K2Lu4TaNbO12 (Cm)
functional: DFT (r2SCAN)
volume: 13 Å³ per atom

A15 Mo3Sn (Pm-3n), -2% biaxial strain in the (001) plane
functional: hybrid DFT (HSE06)
remark: without LO-TO splitting
top optical phonon: 273 cm⁻¹

Sb2Se2Te (R3m), uniaxial strain ∥ [1-100]: +2.4%
functional: r²SCAN+D3(BJ)
energy relative to the unstrained cell: 3.324 meV/atom
uniaxial stress, positive in tension: 1.526 GPa

CsLiSnBr4Cl2 (C2)
functional: DD-RSH-CAM
calculated band gap: 5.3 eV

Sr2Sb2O5 (C2/m)
functional: MACE-MPA-0 (machine-learned potential)
bulk modulus: 37 GPa

Sr2CaNi3Si6 (C2/m)
functional: MACE-MPA-0 (machine-learned potential)
volume: 19 Å³ per atom

NaAg3ZrSe4 (P-43m), +2% biaxial strain parallel to (111)
functional: PET-OMAD-S (machine-learned potential)
volume: 27 Å³ per atom

KGeAs (P3m1)
functional: RPA@r²SCAN
energy of formation: -0.4 eV per atom

Mg4Pt3AuGa2 (C2), +1% biaxial strain parallel to (001)
functional: DFT (PBEsol)
volume: 18 Å³ per atom

GST124 (R3m), uniaxial strain ∥ [11-20]: +1%
functional: r²SCAN+rVV10
remark: without LO-TO splitting
top optical phonon: 184 cm⁻¹
measured: GeSb2Te4 (alloy, R-3m): highest zone-centre phonon = 172.5 cm⁻¹ (film, Raman scattering at 633 nm)

zinc silicon nitride (R3m), ε_biax = -1.5% in the (10-10) plane, all other strains zero
functional: rev-vdW-DF2
calculated band gap: 0.7 eV

GeSi3 (Pmma), uniaxial strain ∥ [100]: +1%
functional: DFT (LDA)
energy relative to the unstrained cell: 0.970 meV/atom
uniaxial stress, positive in tension: 1.532 GPa

SrCaSn3O8 (Cm)
functional: B3LYP
calculated band gap: 4.5 eV

Al4GeO8 (C2/m)
functional: DD-RSH-CAM
calculated band gap: 8.3 eV

YGe3 (Cmcm), uniaxial strain ∥ [010]: +2%
functional: HSE03
remark: without LO-TO splitting
top optical phonon: 247 cm⁻¹

Sr2Mg5Ga3 (Amm2)
functional: BEEF-vdW
volume: 26 Å³ per atom